DFT results

Li2SnF6 in P-31m / DFT (r2SCAN) / crystal density: 4.28 g cm⁻³ / ΔE vs. competing phases: -69 meV per atom / crystal binding energy relative to isolated atoms: 4.29 eV/atom
Ba₃NSb in P6₃/mmc / DFT (r2SCAN) / magnetic moment per atom: 0.0 μB per atom
SnSi in F-43m, temperature: 600, bands: hse06, carriers: electrons, doping: 19 / strained cells' levels (r2SCAN, without spin-orbit coupling) / CBM deformation potential E_def: 3.3 eV
rock-salt YN in Fm-3m, temperature: 300 / hybrid DFT (HSE06) / c-axis lattice thermal conductivity at 300 K from the Boltzmann transport equation with HSE06: 21.26 W m⁻¹ K⁻¹
Ge₅Se₆ in C2/m / DFT (r2SCAN) / crystal density: 5.54 g cm⁻³ / ΔE vs. competing phases: 111 meV per atom / crystal binding energy relative to isolated atoms: 3.29 eV/atom / D(EF): 0.38 per eV per atom
beta-MgMoO₄ in C2/m / r2SCAN with independent particles and HSE06's gap, at long wavelengths / static birefringence Δn (IPA): 0.033 / long-wavelength refractive index (IPA): 1.94; vs lab value: refractive index = 1.82 (powder, at 589 nm, least principal value, grain immersion in white light)
Cu₂Se in P4₃2₁2, (102)-oriented surface / r2SCAN+rVV10 / γ_surf: 0.4 J m⁻²
LiNb₁₃O₃₃ in C2/m / DFT (r2SCAN) / ε∞ (r2SCAN): 4.88
AgCuHgSiTe4 in I-4 / DFT (r2SCAN) / formation enthalpy: -0.1 eV/atom
Sr4Bi3I in Pm-3m / r2SCAN+rVV10 / crystal density: 5.89 g cm⁻³ / crystal binding energy relative to isolated atoms: 3.24 eV/atom / D(EF): 0.658 per eV per atom
Ag₄CdSn in Amm2 / DFT-PBEsol / bulk modulus K: 96 GPa
LiO₆ScTe₂ in R3 / r2SCAN+D4 / formation enthalpy: -2.0 eV/atom